DFT results

1. Ti4Co7Ge3Si3 in R3m, under biaxial strain of -2% in the (0001) plane: DFT (PBEsol) calculated band gap 0.00 eV
2. Au3TaS2Te2 in Cmm2, -2.4% biaxial strain in the (010) plane, other dimensions held: HSE06@PBE calculated band gap 1.45 eV
3. HfZr2CrN4 in C2/m, lattice parameters set to HfZr2TiN4 values: SCAN calculated band gap 0.00 eV
4. galena (PbS) in Fm-3m: GW (G₀W₀@PBE) calculated band gap 0.62 eV [measured: band gap = 0.41 eV (powder, diffuse reflectance)]
5. Sb2SeTe2, sheet: DFT (PBEsol) calculated band gap 0.81 eV
6. PbFI, 2D slab: r2SCAN meta-GGA calculated band gap 2.73 eV
7. WSiGe in P3212, +1.5% uniaxial strain along [0001], other dimensions held: PBE0 calculated band gap 1.03 eV
8. WReSeTe3 in P3m1: optB88-vdW calculated band gap 0.00 eV
9. MgLaScO4 in I4mm, under 2 GPa pressure: GW (G₀W₀@PBE) calculated band gap 4.31 eV
10. GeSiCSn in Cm, +1.5% uniaxial strain along [001]: DFT (PBE) calculated band gap 0.00 eV
11. purple plague (AuAl2) in Fm-3m, [111] axis strained uniaxially by +0.5%: LAK calculated band gap 0.00 eV [measured: unstrained AuAl2 (Fm-3m): band gap = 0 eV (a metal, no gap)]
12. ZrTi3O8 in P-4m2: GW (G₀W₀@PBEsol) calculated band gap 3.66 eV